DFT results

formula  space group  case  theory  remark  average volume per atom [A^3/atom]  lab value
In4GaSb5  R-3m  at 3 GPa  PET-OMat-S (machine-learned potential)  doubtful: it relaxed to a cell whose proportions differ from the given one's by over 8%  26  -
BaCaNH  P63mc  -  DFT-PBEsol  -  19  -
Hf3Zr3GaBi2  P-62m, No. 189  +1.5% biaxial strain in the (11-20) plane  DFT (r2SCAN)  -  23  -
In4Al3NAs6  R3m, No. 160  -  DFT-PBEsol  -  24  -
zircon-type lutetium orthovanadate  I4_1/amd, No. 141  -  PET-MAD-S 1.6 (machine-learned potential)  -  13  volume 12.80 Å³/atom (298 K, diffraction)
PbS2  P63mc  -  DFT (LDA)  doubtful: it relaxed to a cell whose proportions differ from the given one's by over 8%  22  -
Ag8Cd  I4/mmm, No. 139  -  r2SCAN+rVV10  -  17  -
trifluoroiodomethane  Cmc2_1, No. 36  -  BEEF-vdW  -  22  -
PbZn4Te5  R-3m, No. 166  -  DFT-PBEsol  -  25  -
CsAgAu2Se2  C2/m, No. 12  C2/m order with 67% unlike pairs  DFT (r2SCAN)  -  32  -
W2S3Se  R3m, No. 160  -  r2SCAN+D3(BJ)  -  19  -
Mn5Ir  Cmmm, No. 65  -  DFT-PBEsol  -  11  -
LaAlTeSe  Pm, No. 6  -  PET-MAD-S 1.6+D3(BJ) (machine-learned potential)  -  27  -
ZrTi2MoZn2  Cmmm, No. 65  +3% uniaxial strain along [001]  r2SCAN+SOC  -  17  -
AlGa3P2As2  R3m, No. 160  -  DFT-PBEsol  -  21  -
Hf2TiPd2Ni2Bi4  Pm  at 8 GPa  PET-OMat-S (machine-learned potential)  -  20  -